Al₃B₂As₅ in I4̄m2 | r²SCAN+rVV10 | calculated band-gap energy 0.80 eV
B2 RhMg | optB88-vdW | calculated band-gap energy 0.00 eV
MgZr₂Au₃ in P4/mmm | PBEsol | cell length a 3.084 Å | c-axis lattice parameter 11.58 Å | mass density 12.03 g/cc | average nearest-neighbor distance 2.890 Å
baddeleyite-type NbNO in P21/c, +1% biaxial strain in the (010) plane | r2SCAN | longest N–X distance (X = first-shell neighbor) 2.226 Å | lattice strain Δd/d_0 of the (010) planes -0.646 %
PbSn₃SeS₃ in Amm2 | SOGGA11 | V/N 24.4 Å³/atom
SrGa₃Al₄ in P4/mmm | PBEsol | calculated band-gap energy 0.00 eV
chalcopyrite CuBS₂, +2% biaxial strain in the (110) plane | evGW0@r²SCAN | calculated minimum direct band gap 2.575 eV; vs measured: unstrained CuBS2 (I-42d): band gap 3.61 eV (powder, UV-Vis diffuse reflectance)
MnCoTe in F4̄3m | HSE06 | DOS within ~0.2 eV of E_F 0.363 states/eV per atom | near-E_F spin polarization 95.90 % | highest spin moment of any atom 4.281 μ_B